Simulation summary

Ca2MgSi2O7 in P-421m by BEEF-vdW -> isotropic modulus of rigidity 34.9 GPa, Young's modulus (isotropic average) 92.1 GPa, isotropic Poisson's ratio 0.319, elastic stiffness constant C11 145 GPa, elastic stiffness constant C12 75.9 GPa, elastic stiffness constant C13 43.9 GPa; vs experiment: C11 175 GPa (295 K, piezoelectric resonance), C13 66 GPa (295 K, piezoelectric resonance)
Ca(OH)2 in P-3m1 by HSE06+D3 -> isotropic modulus of rigidity 24.9 GPa, Young's modulus (isotropic average) 62.3 GPa, isotropic Poisson's ratio 0.253, elastic stiffness constant C11 113 GPa, elastic stiffness constant C12 36.1 GPa, elastic stiffness constant C13 14.4 GPa; vs experiment: shear modulus 21.2 GPa (single crystal, Brillouin scattering), Young's modulus 52.2 GPa (single crystal, Brillouin scattering), Poisson's ratio 0.23 (single crystal, Brillouin scattering), C11 102 GPa (portlandite, single crystal, Brillouin spectroscopy), C12 32.1 GPa (single crystal, Brillouin scattering), C13 8.4 GPa (portlandite, single crystal, Brillouin spectroscopy)
Bi2Ga4O9 in Pbam by BEEF-vdW -> isotropic modulus of rigidity 49.3 GPa, Young's modulus (isotropic average) 123 GPa, isotropic Poisson's ratio 0.250, elastic stiffness constant C11 119 GPa, elastic stiffness constant C12 58.9 GPa, elastic stiffness constant C13 44.6 GPa
rock-salt LaTe in Fm-3m by SCAN -> isotropic modulus of rigidity 23.1 GPa, Young's modulus (isotropic average) 61.1 GPa, isotropic Poisson's ratio 0.324, elastic stiffness constant C11 145 GPa, elastic stiffness constant C12 14.4 GPa, elastic stiffness constant C13 14.4 GPa
cyanospinel K2Hg(CN)4 by HSE06+D3 -> isotropic modulus of rigidity 2.51 GPa, Young's modulus (isotropic average) 7.20 GPa, isotropic Poisson's ratio 0.434, elastic stiffness constant C11 23.5 GPa, elastic stiffness constant C12 15.5 GPa, elastic stiffness constant C13 15.5 GPa
orthorhombic PbHfO3 in Pbam, No. 55 by revPBE -> isotropic modulus of rigidity 65.8 GPa, Young's modulus (isotropic average) 163 GPa, isotropic Poisson's ratio 0.239, elastic stiffness constant C11 154 GPa, elastic stiffness constant C12 57.5 GPa, elastic stiffness constant C13 47.5 GPa
CsSCN in Pnma by DFT (r2SCAN) -> isotropic modulus of rigidity 5.02 GPa, Young's modulus (isotropic average) 13.4 GPa, isotropic Poisson's ratio 0.334, elastic stiffness constant C11 19.1 GPa, elastic stiffness constant C12 7.0 GPa, elastic stiffness constant C13 14.3 GPa
hcp Tc by BEEF-vdW -> isotropic modulus of rigidity 132 GPa, Young's modulus (isotropic average) 343 GPa, isotropic Poisson's ratio 0.302, elastic stiffness constant C11 470 GPa, elastic stiffness constant C12 221 GPa, elastic stiffness constant C13 169 GPa; vs experiment: shear modulus 122 GPa (hcp, polycrystal, 298 K), Young's modulus 322 GPa (hcp), Poisson's ratio 0.309 (hcp, polycrystal, 298 K)
B1 LiF by AM05 -> isotropic modulus of rigidity 48.7 GPa, Young's modulus (isotropic average) 118 GPa, isotropic Poisson's ratio 0.208, elastic stiffness constant C11 114 GPa, elastic stiffness constant C12 43.5 GPa, elastic stiffness constant C13 43.5 GPa; vs experiment: shear modulus 45 GPa, Young's modulus 116 GPa (cubic, polycrystal, 293 K, isotropic average from single-crystal data), Poisson's ratio 0.225, C11 111.2 GPa (300 K), C12 46 GPa (cubic, single crystal, 298 K)
yttrium gallium garnet (Y3Ga5O12) by r2SCAN+rVV10 -> isotropic modulus of rigidity 90.7 GPa, Young's modulus (isotropic average) 233 GPa, isotropic Poisson's ratio 0.285, elastic stiffness constant C11 294 GPa, elastic stiffness constant C12 123 GPa, elastic stiffness constant C13 123 GPa; vs experiment: shear modulus 92 GPa (garnet, single crystal, average from measured elastic constants, Brillouin scattering), Young's modulus 235 GPa (garnet, single crystal, average from measured elastic constants, Brillouin scattering), Poisson's ratio 0.28 (garnet, single crystal, average from measured elastic constants, Brillouin scattering), C11 290 GPa (garnet), C12 117.3 GPa (ultrasonic velocities)
sylvanite (AgAuTe4) by HSEsol -> isotropic modulus of rigidity 22.6 GPa, Young's modulus (isotropic average) 56.7 GPa, isotropic Poisson's ratio 0.253, elastic stiffness constant C11 70.6 GPa, elastic stiffness constant C12 28.7 GPa, elastic stiffness constant C13 26.5 GPa
rock-salt RbBr in Fm-3m by hybrid DFT (HSE06) -> isotropic modulus of rigidity 6.68 GPa, Young's modulus (isotropic average) 17.0 GPa, isotropic Poisson's ratio 0.275, elastic stiffness constant C11 29.2 GPa, elastic stiffness constant C12 4.4 GPa, elastic stiffness constant C13 4.4 GPa; vs experiment: shear modulus 6.5 GPa (polycrystal, 298 K), Young's modulus 17 GPa (polycrystal, 298 K), Poisson's ratio 0.298 (isotropic average of measured elastic constants), C11 31.52 GPa (cubic, single crystal, 300 K), C12 5 GPa (cubic, single crystal, 300 K)
cubic CsPbCl3 in Pm-3m by BLYP -> isotropic modulus of rigidity 8.52 GPa, Young's modulus (isotropic average) 22.3 GPa, isotropic Poisson's ratio 0.306, elastic stiffness constant C11 41.7 GPa, elastic stiffness constant C12 7.8 GPa, elastic stiffness constant C13 7.8 GPa; vs experiment: shear modulus 5.67 GPa (cubic perovskite, single crystal, 323 K, isotropic Hill average from single-crystal elastic constants, ultrasonic pulse), Poisson's ratio 0.373 (cubic perovskite, single crystal, 323 K, isotropic Hill average from single-crystal elastic constants, ultrasonic pulse)
Nb2CAs MAX phase in P63/mmc by B3LYP -> isotropic modulus of rigidity 133 GPa, Young's modulus (isotropic average) 328 GPa, isotropic Poisson's ratio 0.235, elastic stiffness constant C11 352 GPa, elastic stiffness constant C12 112 GPa, elastic stiffness constant C13 139 GPa
rhombohedral perovskite PrAlO3 by MS2 -> isotropic modulus of rigidity 130 GPa, Young's modulus (isotropic average) 322 GPa, isotropic Poisson's ratio 0.239, elastic stiffness constant C11 386 GPa, elastic stiffness constant C12 133 GPa, elastic stiffness constant C13 96.6 GPa
gamma'-MoC in P63/mmc by r2SCAN+rVV10 -> isotropic modulus of rigidity 141 GPa, Young's modulus (isotropic average) 373 GPa, isotropic Poisson's ratio 0.324, elastic stiffness constant C11 544 GPa, elastic stiffness constant C12 164 GPa, elastic stiffness constant C13 326 GPa; vs experiment: MoC (hexagonal): Poisson's ratio 0.204
B20 CoSi by r2SCAN0 -> isotropic modulus of rigidity 116 GPa, Young's modulus (isotropic average) 296 GPa, isotropic Poisson's ratio 0.271, elastic stiffness constant C11 348 GPa, elastic stiffness constant C12 149 GPa, elastic stiffness constant C13 149 GPa; vs experiment: C11 354.3 GPa (single crystal, 6.5 K, sound velocities), C12 131.3 GPa (single crystal, 300 K)
hcp Re in P63/mmc by vdW-DF3-opt2 -> isotropic modulus of rigidity 180 GPa, Young's modulus (isotropic average) 466 GPa, isotropic Poisson's ratio 0.295, elastic stiffness constant C11 632 GPa, elastic stiffness constant C12 277 GPa, elastic stiffness constant C13 226 GPa; vs experiment: shear modulus 178.6 GPa, Young's modulus 470 GPa (hcp), Poisson's ratio 0.293, C11 618.2 GPa (hexagonal, single crystal, 298 K), C12 270 GPa (single crystal, 300 K), C13 195.9 GPa (hexagonal, single crystal, 293 K, ultrasonic)
half-Heusler TiCoSb in F-43m, No. 216 by DFT (r2SCAN) -> isotropic modulus of rigidity 84.5 GPa, Young's modulus (isotropic average) 214 GPa, elastic stiffness constant C12 87.0 GPa, elastic stiffness constant C13 87.0 GPa, elastic stiffness constant C44 75.0 GPa, elastic stiffness constant C66 75.0 GPa; vs experiment: Young's modulus 196 GPa (sound velocities)
cubic Sc2O3 by HSE06+D3 -> isotropic modulus of rigidity 91.0 GPa, Young's modulus (isotropic average) 236 GPa, isotropic Poisson's ratio 0.296, elastic stiffness constant C11 301 GPa, elastic stiffness constant C12 138 GPa, elastic stiffness constant C13 138 GPa; vs experiment: shear modulus 90 GPa (cubic, 293 K), Young's modulus 229 GPa (powder, sonic resonance), Poisson's ratio 0.288 (polycrystal, 99.8% dense, ultrasonic pulse-echo)
α-As2Te3 by optB88-vdW -> isotropic modulus of rigidity 17.5 GPa, Young's modulus (isotropic average) 42.8 GPa, isotropic Poisson's ratio 0.221, elastic stiffness constant C11 38.4 GPa, elastic stiffness constant C12 8.3 GPa, elastic stiffness constant C13 9.0 GPa
EuB6 in Pm-3m, No. 221 by BLYP -> isotropic modulus of rigidity 105 GPa, Young's modulus (isotropic average) 253 GPa, isotropic Poisson's ratio 0.209, elastic stiffness constant C11 413 GPa, elastic stiffness constant C12 11.3 GPa, elastic stiffness constant C13 11.3 GPa; vs experiment: C11 415 GPa (single crystal, 200 K, ultrasonic), C12 42 GPa (single crystal, 200 K, ultrasonic)
BIBO (BiB3O6) by DFT (r2SCAN) -> isotropic modulus of rigidity 31.8 GPa, Young's modulus (isotropic average) 79.1 GPa, isotropic Poisson's ratio 0.245, elastic stiffness constant C11 215 GPa, elastic stiffness constant C12 67.3 GPa, elastic stiffness constant C13 66.3 GPa
monoclinic ZrO2 by hybrid DFT (HSE06) -> isotropic modulus of rigidity 95.7 GPa, Young's modulus (isotropic average) 249 GPa, isotropic Poisson's ratio 0.300, elastic stiffness constant C11 344 GPa, elastic stiffness constant C12 177 GPa, elastic stiffness constant C13 106 GPa; vs experiment: shear modulus 96.3 GPa (monoclinic, polycrystal, 298 K), Young's modulus 241 GPa (monoclinic), Poisson's ratio 0.3 (monoclinic, ceramic)
MnAl2O4 spinel in Fd-3m by hybrid DFT (HSE06) -> isotropic modulus of rigidity 85.7 GPa, Young's modulus (isotropic average) 225 GPa, isotropic Poisson's ratio 0.313, elastic stiffness constant C11 275 GPa, elastic stiffness constant C12 164 GPa, elastic stiffness constant C13 164 GPa; vs experiment: shear modulus 88.7 GPa (single crystal, Brillouin scattering), C11 271.3 GPa (single crystal, Brillouin scattering), C12 164.8 GPa (single crystal, Brillouin scattering)
H-phase Ti2AlC by revTPSS -> isotropic modulus of rigidity 122 GPa, Young's modulus (isotropic average) 286 GPa, isotropic Poisson's ratio 0.174, elastic stiffness constant C11 320 GPa, elastic stiffness constant C12 65.0 GPa, elastic stiffness constant C13 65.1 GPa; vs experiment: shear modulus 118.8 GPa (polycrystal, 298 K, resonant ultrasound spectroscopy), Young's modulus 277 GPa (polycrystal, ultrasonic speeds of sound), Poisson's ratio 0.169 (300 K, resonant ultrasound spectroscopy)
monazite-type EuPO4 by BLYP -> isotropic modulus of rigidity 43.7 GPa, Young's modulus (isotropic average) 112 GPa, isotropic Poisson's ratio 0.283, elastic stiffness constant C11 181 GPa, elastic stiffness constant C12 51.0 GPa, elastic stiffness constant C13 59.1 GPa; vs experiment: shear modulus 63 GPa (monazite), Young's modulus 158 GPa (monazite)
orthorhombic CoP by DFT (r2SCAN) -> isotropic modulus of rigidity 119 GPa, Young's modulus (isotropic average) 298 GPa, isotropic Poisson's ratio 0.259, elastic stiffness constant C13 124 GPa, elastic stiffness constant C33 347 GPa, elastic stiffness constant C44 110 GPa
beta′-CuZn by HSE06+D3 -> isotropic modulus of rigidity 49.1 GPa, Young's modulus (isotropic average) 132 GPa, isotropic Poisson's ratio 0.340, elastic stiffness constant C11 153 GPa, elastic stiffness constant C12 129 GPa, elastic stiffness constant C13 129 GPa; vs experiment: shear modulus 36.9 GPa (298 K, Hill average of single-crystal elastic constants, ultrasonic), Poisson's ratio 0.356 (298 K, adiabatic, Hill average of single-crystal elastic constants, ultrasonic), C11 129 GPa, C12 109.7 GPa (298 K, adiabatic); CuZn (bcc): Young's modulus 98.067 GPa (polycrystal)
hexagonal VB2 by SCAN -> isotropic modulus of rigidity 257 GPa, Young's modulus (isotropic average) 601 GPa, isotropic Poisson's ratio 0.169, elastic stiffness constant C11 733 GPa, elastic stiffness constant C12 126 GPa, elastic stiffness constant C13 130 GPa; vs experiment: Young's modulus 510 GPa
brucite Mg(OH)2 in P-3m1 by HSE06+D3 -> isotropic modulus of rigidity 46.3 GPa, Young's modulus (isotropic average) 111 GPa, isotropic Poisson's ratio 0.197, elastic stiffness constant C11 179 GPa, elastic stiffness constant C12 50.8 GPa, elastic stiffness constant C13 15.4 GPa; vs experiment: shear modulus 35.8 GPa (Brillouin elastic constants), C11 156.7 GPa (brucite, trigonal, single crystal, 300 K, Brillouin scattering), C12 44.4 GPa (brucite (CdI2-type, trigonal), single crystal, 300 K, Brillouin spectroscopy), C13 12 GPa (brucite, trigonal, single crystal, 300 K, Brillouin scattering)
gamma-Ge3N4 in Fd-3m, No. 227 by r2SCAN0 -> isotropic modulus of rigidity 200 GPa, Young's modulus (isotropic average) 484 GPa, isotropic Poisson's ratio 0.211, elastic stiffness constant C11 453 GPa, elastic stiffness constant C12 193 GPa, elastic stiffness constant C13 193 GPa; vs experiment: shear modulus 188 GPa (laser ultrasonics)